HSE06 run on Bi₃SbTe₂Se₄ in R3m finished: calculated minimum direct band gap = 1.03 eV
a learned potential, quasi-harmonic to first order, on a structure that the potential relaxed and DFT didn't run on SrOsB4 in Cmmm finished: α_c (300 K, MLIP) = 6.2 ppm/°C
PBEsol run on HfZr2Zn in P4/mmm finished: mass density = 8.82 g/cm³, density of states at the Fermi level = 1.12 per eV per atom
r²SCAN, from the optical spectrum run on SrPt₂ in Fd3̄m finished: intraband plasma frequency = 4.47 eV
r²SCAN+D4 run on Ti(SeO3)2 in P-3 finished: average volume per atom = 14.1 Å³/atom [observed: Ti(SeO3)2 (P21/c): volume 13.75 Å³/atom (diffraction)]
r²SCAN run on La7Al in P-6m2 finished: net magnetization = 0.00 μB per atom
r²SCAN+rVV10 run on SrZrN₂ in R3̄m finished: conduction-band effective mass = 0.29 m_0
G₀W₀@r²SCAN run on calcium metatantalate in Pnma finished: lowest direct r2SCAN+G0W0 bandgap = 5.55 eV, ΔE_g (direct minus fundamental, G0W0 from r²SCAN) = 0.00 eV
DD-RSH-CAM with spin-orbit coupling run on Zr2HS3Br3 in Cm finished: calculated excess of the smallest direct bandgap over the fundamental bandgap at the DD-RSH-CAM level = 0.03 eV
r²SCAN run on V₃Re₄Si in Im3̄m finished: average volume per atom = 13.6 Å³/atom
r²SCAN run on KNa2Bi in Fm-3m finished: average volume per atom = 30.4 Å³/atom
r²SCAN+rVV10 run on YGaGe in I4₁md finished: average volume per atom = 20.3 Å³/atom
PBEsol run on ZrTi3Hg5 in I4mm finished: average volume per atom = 18.8 Å³/atom
r²SCAN+rVV10 run on La₂ReO₅(CN) in Pm finished: net magnetization = 0.00 μB per atom
r²SCAN+rVV10 run on lead bromide in R3̄m finished: mass density = 5.78 g/cm³, formation energy ΔE_cp relative to the most competing phases = 39 meV/atom, cohesive energy (E_coh) = 3.04 eV per atom [observed: PbBr2 (Pnma): density 6.66 g/cm³ (298 K), cohesive energy 2.42 eV per atom (heats of formation)]
a learned potential run on NaLi5Sn2 in R-3m finished: relative energy of the lowest competing CSP structure (this crystal = 0, both MLIP-relaxed) = 1 meV/atom
r²SCAN run on CaTaN2 in P63/mmc finished: width of the transparency window above the lowest plasmon = 0.00 eV, hyperbolic bandwidth = 0.43 eV, C* = 17, L* colour parameter = 52, redness (a*) = 10, CIELAB b* = -14
r²SCAN run on Cu₂As in P4/nmm finished: mass density = 8.00 g/cm³, formation energy ΔE_cp relative to the most competing phases = 14 meV/atom, cohesive energy (E_coh) = 3.54 eV per atom, density of states at the Fermi level = 0.32 per eV per atom
r²SCAN+rVV10 run on rutile-type calcium chloride finished: calculated band gap = 5.88 eV [observed: CaCl2 (Pnnm): band gap 10.5 eV (single crystal, XPS and quantum yield)]
PBEsol run on La₃AcSb₂ in P4̄m2 finished: ΔH_f = -0.81 eV per atom
r²SCAN, with a core hole run on La₂NiCuSn₂ in P6̄m2, element: Ni finished: mean E_B(Ni 2p3/2) with the core hole included = 851.71 eV, largest Ni 2p3/2 core-level shift between any two sites = 0.00 eV
r²SCAN run on Cs3BO3 in Pbam finished: calculated band gap = 3.16 eV
r²SCAN+rVV10 run on Na₂RuONBr₅ in Pmn2₁, spin-unpolarized finished: ΔH_f = -0.94 eV per atom
r²SCAN run on Y2PaCH4 in R3m finished: net magnetization = 0.00 μB per atom